cubic CaZrO$_{3}$ (Pm$\bar{3}$m)
functional: r²SCAN+D4
volume: 14 Å³ per atom
measured: volume 12.99 Å³/atom (diffraction)

NaVSi2O6 (C2/c)
functional: LAK
volume: 11 Å³ per atom
measured: volume 10.67 Å³/atom (diffraction)

wadeite-type K$_{2}$Si$_{4}$O$_{9}$
functional: PET-OMATPES (a learned potential that was trained on r²SCAN), at its own relaxed structure and not DFT's
volume: 12 Å³ per atom
measured: volume 12.00 Å³/atom (diffraction)

AuCu3-type UAl$_{3}$
functional: vdW-DF2
volume: 21 Å³ per atom
measured: volume 19.23 Å³/atom (diffraction)

rock-salt CrN
functional: r²SCAN+D4
volume: 9 Å³ per atom
measured: volume 8.92 Å³/atom (diffraction)

La$_{4}$InSbS$_{9}$ (P4$_{1}$2$_{1}$2)
functional: DFT-LDA
volume: 24 Å³ per atom
measured: volume 24.90 Å³/atom (293 K, diffraction)

TiFe (Pm-3m)
functional: vdW-DF-cx
volume: 12 Å³ per atom
measured: volume 13.18 Å³/atom (diffraction)

tetragonal CsPb$_{2}$Br$_{5}$
functional: r²SCAN+D4
volume: 34 Å³ per atom

rock-salt LaSe
functional: BLYP
volume: 30 Å³ per atom
measured: volume 27.60 Å³/atom (diffraction)

NaSb (P2$_{1}$/c)
functional: PBE0
volume: 30 Å³ per atom
measured: volume 29.80 Å³/atom (diffraction)

rock-salt YSb (Fm-3m)
functional: r²SCAN
volume: 30 Å³ per atom
measured: volume 29.28 Å³/atom (diffraction)

TbPO$_{4}$ (I4$_{1}$/amd)
functional: r²SCAN0
volume: 12 Å³ per atom
measured: volume 12.13 Å³/atom (diffraction)